Simulation summary

We ran PBEsol on ZrRuCoGe (F-43m) and found that its magnetic moment is 0.25 μB/atom.
We ran PET-OMat-S (machine-learned potential) on In7N2P2Sb3 (R3m) and found that its bulk modulus is 47 GPa.
When Sn5Ge3Si4 (P3m1) is calculated with PBEsol, the computed band gap is 0.00 eV.
When rhombohedral ordered YP0.8Sb0.2 (No. 166) ((10-10) plane strained biaxially by -1.5%) is calculated with PET-OMAD-S (machine-learned potential), the energy relative to the unstrained cell is 5.150 meV/atom and the mean in-plane stress, positive in tension is -2.409 GPa.
We ran PBEsol on Cs2CeBr6 (P-3m1) and found that its formation energy is -1.89 eV/atom.
We ran WC+SOC on hexagonal Lu3Zn4Si2 (No. 189) and found that its density of states within about 0.2 eV of the Fermi level is 0.361 states/eV per atom.
We ran PBEsol on orthorhombic Ca2CoPdZn (No. 44) (keeping the Ca2IrPdZn lattice) and found that its density of states within about 0.2 eV of the Fermi level is 0.663 states/eV per atom, its spin polarisation near the Fermi level is -25.57 % and its largest spin moment on one atom is 0.356 μB.
We ran HSE06 on trigonal InAl3N3Sb (No. 156) (remark: doubtful: it includes the strain energy of another functional's geometry) and found that its formation energy is -0.99 eV/atom.
When tetragonal NaMgSb (No. 129) (under uniaxial strain of +1% in the [110] direction) is calculated with PBEsol, the lowest optical phonon at the zone centre (negative if imaginary) is 73.43 cm⁻¹.
When tetragonal MoCoPt2 (No. 123) is calculated with WC, the density of states within about 0.2 eV of the Fermi level is 1.392 states/eV per atom, the mean Fermi velocity is 2.622 10⁵ m/s, the spin polarisation near the Fermi level is 11.53 % and the largest spin moment on one atom is 0.625 μB.
We ran PET-OMat-S+D3(BJ) (machine-learned potential) on tetragonal Cs2SCl2Br4 (No. 139) (remark: without LO-TO splitting) and found that its highest zone-center phonon is 310 cm-1.
We ran MS0 on triclinic ordered InTe0.25Se0.25S0.5 (No. 1) (remark: doubtful: it includes the strain energy of another functional's geometry) and found that its formation energy is -0.49 eV/atom.
We ran r2SCAN+D3(BJ) on monoclinic C8H7SbTe2 (No. 4) and found that its volume is 14.0 Å³/atom.
We ran r²SCAN on LaTaO4 (I41/a) (remark: doubtful) and found that its hole mass (harmonic mean over directions) is 2.350 m_e.
We ran HLE17 on monoclinic C2H6Hg (No. 14) (remark: doubtful) and found that its hole mass (harmonic mean over directions) is 3.265 m_e.
When rock-salt NbC (No. 225) is calculated with MS2, the volume is 11.1 Å³/atom. As measured, NbC (Fm-3m) has a volume of 11.16 Å³/atom (diffraction).
We ran HISS on Cr3Si-type Mo3Si and found that its density of states within about 0.2 eV of the Fermi level is 0.342 states/eV per atom.
When tetragonal Na2CoSnSe4 (No. 82) is calculated with PBEsol, the density is 4.165 g/cm³, the mean distance to the nearest neighbour is 2.509 Å, the lattice constant a is 6.774 Å, the lattice constant c is 9.375 Å and the mean distance from the Co site to its 4 nearest neighbours is 2.332 Å.
We ran SOGGA on triclinic Hf3ScGe4Sb4 (No. 2) and found that its density of states within about 0.4 eV of the Fermi level is 0.412 states/eV per atom.
We ran PBEsol on monoclinic ordered Sr0.5Ca1.5Si0.5Ge0.5 (No. 6) and found that its volume is 28.2 Å³/atom.
When orthorhombic ordered CdS0.25Se0.75 (No. 65) is calculated with PET-OMat-S (machine-learned potential), the volume is 23.0 Å³/atom.
We ran HSE06+D3 on monoclinic C5H10N2Se2 (No. 15) and found that its volume is 10.0 Å³/atom.
When orthorhombic N (No. 71) is calculated with r2SCAN+D3(BJ), the electron effective mass is 2.06 m_e.
We ran rev-vdW-DF2 on orthorhombic ordered Ni5Sn0.5Si0.5Se2 (No. 65) (under uniaxial strain of -2.4% in the [001] direction) and found that its volume is 14.6 Å³/atom.